DFT results

| crystal | symmetry | experiment | functional | remark | result |
|---|---|---|---|---|---|
| RaBa2Sb2 | #164 | - | DFT-HSE06 | - | calculated minimum direct energy gap 1.06 eV |
| BiSbS2F2 | #36 | - | DFT-r2SCAN | - | calculated minimum direct energy gap 1.94 eV |
| Ag2PdCl4 | #64 | - | DFT-HSE06 | - | calculated minimum direct energy gap 2.38 eV |
| Ra2ThSbO6 | #148 | - | DFT-HSE06 | - | calculated minimum direct energy gap 3.00 eV |
| K2MnAuF8 | #12 | - | HSE06+D3 | - | calculated minimum direct energy gap 4.22 eV; density 4.26 g cm⁻³ |
| TlSiTe2 | #55 | - | DFT-HSE06 | - | calculated minimum direct energy gap 0.96 eV |
| BiCuTeBr2 | #62 | - | HSEsol | - | calculated minimum direct energy gap 1.75 eV; calculated band gap in the presence of spin-orbit coupling 1.25 eV; density 6.83 g cm⁻³; formation energy with respect to competing phases 28 meV atom⁻¹ |
| ordered Cs0.5Li0.5F | #122 | - | DFT-HSE06 | - | calculated minimum direct energy gap 8.74 eV |
| Pr2Ta2O7Cl2 | C2/m | - | DFT-HSE06 | 4f levels left out | calculated minimum direct energy gap 4.78 eV |
| CuNbBr6 | R-3 | - | DFT-HSE06 | - | calculated minimum direct energy gap 1.40 eV |
| Rb2TlLu(PO4)2 | P-3m1 | - | DFT-HSE06 | - | calculated minimum direct energy gap 5.42 eV |
| CuZn2InS4 | #115 | - | DFT-HSE06 | - | calculated minimum direct energy gap 0.69 eV; density 4.29 g cm⁻³ |
| CsCdSb | #187 | - | HSEsol | - | calculated minimum direct energy gap 0.77 eV; density 5.18 g cm⁻³ |
| Sr2AlNbO6 | #225 | - | DFT-HSE06 | - | calculated minimum direct energy gap 4.52 eV |
| CsCl-type TlBr | - | smallest direct gap 3.05 eV (optical) | DFT-PBE | - | calculated minimum direct energy gap 1.99 eV |
| diopside (CaMgSi2O6) | #15 | - | DFT-HSE06 | - | calculated minimum direct energy gap 7.01 eV |